Within DFT-LDA, MgZnSn$_2$O$_6$ [No. 146] is found to have a bulk modulus of 172 GPa.
Within SevenNet-0 (machine-learned potential), fluorite-type CoSi2 [Fm-3m] (-3% biaxial strain in the (001) plane) is found to have an energy difference ΔE with respect to the unstrained lattice of 2.342 meV per atom and a mean in-plane stress σ$_∥$ (positive = tensile) of -1.104 GPa.
Within DFT (PBEsol), Hf$_3$SnS$_8$ [No. 121] is found to have a theoretical density of 6.293 g/cm3, a mean nearest-neighbor separation of 2.476 Å, an a-axis lattice constant of 6.128 Å, a lattice parameter c of 12.79 Å and a Sn-site bond length averaged over the 8 nearest neighbours of 2.864 Å.
chalcopyrite-type zinc germanium phosphide (+1% uniaxial strain along [001]) was studied in DFT (PBEsol), where its computed band gap E$_g$ equals 1.11 eV. Experimentally, unstrained ZnGeP2 (I-42d) has a band gap of 2.0 eV (single crystal, absorption edge and electroreflectance).
ZrMoS$_4$ [No. 10] (at 2 GPa) was studied in optB88-vdW, where its DOS near E$_F$ (about ±0.2 eV) equals 0.638 states/eV per atom.
TiNiSi$_2$ [No. 31] (-0.8% biaxial strain in the (001) plane) was studied in DFT (PBEsol), where its DOS near E$_F$ (about ±0.2 eV) equals 0.364 states/eV per atom, its energy difference ΔE with respect to the unstrained lattice equals 1.844 meV per atom and its mean in-plane stress σ$_∥$ (positive = tensile) equals -2.759 GPa.
Within DFT (PBEsol), TaVN$_2$ [No. 187] (P-6m2 order with 33% unlike pairs) is found to have an E$_f$ of -1.09 eV per atom.
Within DFT (PBEsol), cadmium metastannate (CdSnO$_3$) [No. 12] (-2.4% biaxial strain in the (001) plane) is found to have a computed band gap E$_g$ of 0.41 eV. Measurements on unstrained CdSnO3 (Pnma) find a band gap of 3.0 eV (powder).